How well do first-principles methods describe EuAl4 (I4/mmm)?

Density: calculated: GGA-PBE 4.096 g/cm³; r²SCAN 4.11 g/cm³; GGA-PBEsol 4.224 g/cm³ | expt.: 3.997 g/cm³ (X-ray density)
Net moment: calculated: GGA-PBEsol 1.388 μB/atom; r²SCAN 1.404 μB/atom; GGA-PBE 1.39 μB/atom; WC 1.391 μB/atom; LDA 1.384 μB/atom; r2SCAN+rVV10 1.407 μB/atom; rev-vdW-DF2+U 1.413 μB/atom | expt.: 1.4 μB (saturation moment per atom, tetragonal BaAl4-type, single crystal, 1.8 K, magnetisation isotherms up to 7 T); 1.36 μB (saturation moment per atom, tetragonal BaAl4-type, single crystal, in a saturating field, 2 K, magnetisation versus field)
Lattice constant c: calculated: GGA-PBEsol 11.18 Å; GGA-PBE 11.22 Å | expt.: 11.164 Å (single crystal, single-crystal X-ray diffraction); 11.204 Å (single crystal, 188 K, single-crystal X-ray diffraction); 11.17 Å (BaAl4 type); 11.174 Å (tetragonal BaAl4/ThCr2Si2 type, 300 K, powder X-ray diffraction)